DFT results

| crystal | space group | experiment | theory | result |
|---|---|---|---|---|
| RbCuZrS3 | Cmcm | a = 3.76 Å (single crystal, 293 K, single-crystal X-ray diffraction, on the paper's own axes) | r2SCAN+rVV10 | lattice constant a 3.748 Å; lattice constant b 14.527 Å; lattice constant c 9.792 Å |
| tetragonal barium titanium oxide | P4mm | a = 3.992, c = 4.032 Å (tetragonal perovskite) | BLYP | lattice constant a 3.970 Å; lattice constant c 4.567 Å |
| Heusler Pd2HfAl | Fm-3m | a = 6.376 Å (polycrystal, powder XRD) | vdW-DF-cx | lattice constant a 6.361 Å |
| Co3S4 | Fd-3m | a = 9.36 Å (spinel) | r2SCAN0 | lattice constant a 9.569 Å |
| permingeatite (Cu3SbSe4) | - | a = 5.649, c = 11.247 Å (polycrystal, 98.1% dense, X-ray diffraction) | DFT-LDA | lattice constant a 5.568 Å; lattice constant c 11.052 Å |
| TiBe12 | I4/mmm | a = 7.376, c = 4.2 Å (powder, 303 K, X-ray diffraction) | r2SCAN+D3 | lattice constant a 7.257 Å; lattice constant c 4.114 Å |
| trimagnesium diborate (Mg3(BO3)2) | Pnnm | a = 4.497, b = 5.398, c = 8.416 Å (diffraction, on the paper's own axes) | r2SCAN+D4 | lattice constant a 4.489 Å; lattice constant b 5.374 Å; lattice constant c 8.386 Å |
| Pt2B | P6_3/mmc | - | optB86b-vdW | lattice constant a 2.926 Å; lattice constant c 10.384 Å |